Calculated properties

PBEsol predicts that Ge2PbSi (space group P3m1) has a volume of 27.0 Å³/atom.
PET-OMat-S (machine-learned potential) predicts that BiCuSeO (space group P4/nmm) (at 5 GPa) has a volume of 16.7 Å³/atom.
r²SCAN+D3(BJ)-ATM gives NbO4Sb (space group P-1) (on the lattice of AsNbO4) a theoretical smallest direct gap of 2.689 eV. Experiment gives unstrained NbO4Sb (Pna21) a band gap of 3.1 eV (powder, diffuse reflectance).
SevenNet-l3i5 (machine-learned potential) gives FeNi2O3 (space group P-3m1) (+1.6% biaxial strain in the (10-10) plane, other dimensions held) (remark: not the ground state) an energy relative to the unstrained cell of 6.931 meV/atom and a mean in-plane stress, positive in tension of 7.002 GPa.
PBEsol gives Co3Fe2Ni3 (space group P4mm) (+1.5% biaxial strain in the (110) plane) a lattice constant a of 3.495 Å, a lattice constant c of 7.059 Å, a density of 8.951 g/cm³, a mean distance to the nearest neighbour of 2.441 Å, a shortest distance from Ni to its first shell of neighbours of 2.441 Å and a longest distance from Ni to its first shell of neighbours of 2.505 Å.
MACE-MPA-0 (machine-learned potential) predicts that FeGeIr2Ni4 (space group P4/mmm) (-1.5% biaxial strain in the (100) plane) has an energy relative to the unstrained cell of 6.665 meV/atom and a mean in-plane stress, positive in tension of -5.824 GPa.
vdW-DF-cx predicts that PtS4Ti (space group P2/m) has a theoretical band gap of 0.24 eV.
PBEsol predicts that GaInO4Zn (space group R3m) (-4.5% uniaxial strain along [0001], other dimensions held) has a mean distance to the nearest neighbour of 1.946 Å, a shortest distance from O to its first shell of neighbours of 1.890 Å and a longest distance from O to its first shell of neighbours of 2.172 Å.